Simulation summary

CsTlIn2ICl3 (P1, no. 1), P1 ordering, 45% unlike pairs by DFT-r2SCAN -> mean electron mass 0.93 electron masses
AuGaClBr3 (P1) by DFT-HSE06 -> mean electron mass 0.47 electron masses
Hf2TiSiO8 (P2/m, no. 10) by optB88-vdW (remark: doubtful) -> mean electron mass 1.30 electron masses
Be2HgZnS4 (Cm, no. 8) by DFT-PBEsol -> mean electron mass 0.21 electron masses
Pb3Zn5S6Te2 (P3m1, no. 156), same cell size and shape as Cd3Zn5S6Te2 by vdW-DF2 (remark: doubtful) -> mean electron mass 0.60 electron masses
tetragonal scheelite bismuth vanadium tetraoxide (I41/a, no. 88), (001) biaxial strain, ε = +0.8% by r²SCAN+SOC -> mean electron mass 1.21 electron masses
benchrotrene (P21/m, no. 11), under 2 GPa by HSE06+D3 -> mean electron mass 2.18 electron masses
PbGe3O8 (C2/m, no. 12), ε_[010] = -0.8%, uniaxial by SCAN -> mean electron mass 0.19 electron masses
Cs5CoSO2 (P4/mmm, no. 123) by DFT-r2SCAN (remark: doubtful) -> mean electron mass 0.69 electron masses
Sr2Li2STeF2 (P4mm, no. 99) by r²SCAN+rVV10 -> mean electron mass 0.46 electron masses
carbonyl sulphide (R3m, no. 160), (10-10) biaxial strain, ε = -1% by DFT (LDA) -> mean electron mass 1.20 electron masses
lithium orthoarsenate (P-43n, no. 218), (001) biaxial strain, ε = -3% by DFT-r2SCAN -> mean electron mass 0.61 electron masses
Hf2SnGeO8 (I-4m2, no. 119) by GLLB-SC -> mean electron mass 0.47 electron masses
KCa2BiO5 (Immm, no. 71) by DFT-r2SCAN -> mean electron mass 0.59 electron masses
Cu2TiCl6 (R3, no. 146) by r²SCAN+D3(BJ) (remark: doubtful) -> mean electron mass 3.76 electron masses
B7N5P2 (I-4m2, no. 119) by vdW-DF2 -> mean electron mass 1.06 electron masses
lithium niobate-type magnesium titanium trioxide, ε_[1-100] = +2.25%, uniaxial by MGGAC (remark: doubtful) -> mean electron mass 1.93 electron masses
Fr3CsBrCl3 (Amm2, no. 38) by mBEEF -> mean electron mass 0.40 electron masses
α-gallium sesquioxide (R-3c, no. 167) by M06-SX -> mean electron mass 0.25 electron masses [experiment: Ga2O3 (alpha (corundum, rhombohedral), R-3c): electron mass 0.297 m_e (film, in the basal plane, infrared ellipsometry)]
Sr2NbN3 (C2/c, no. 15), (001) biaxial strain, ε = +2% by DFT-r2SCAN (remark: doubtful) -> mean electron mass 2.79 electron masses
SrPb2SnTe3S (Pm, no. 6), same cell size and shape as CaPb2SnTe3S by DFT (LDA) -> mean electron mass 0.31 electron masses
C8H12O4 (P-1, no. 2), under 6 GPa by HSE06+D3(BJ) -> mean electron mass 2.87 electron masses
tetragonal strontium nickel tungstate by vdW-DF-cx (remark: doubtful) -> mean electron mass 0.71 electron masses
Ag2PdF3Br (Amm2, no. 38) by rMGGAC -> mean electron mass 0.91 electron masses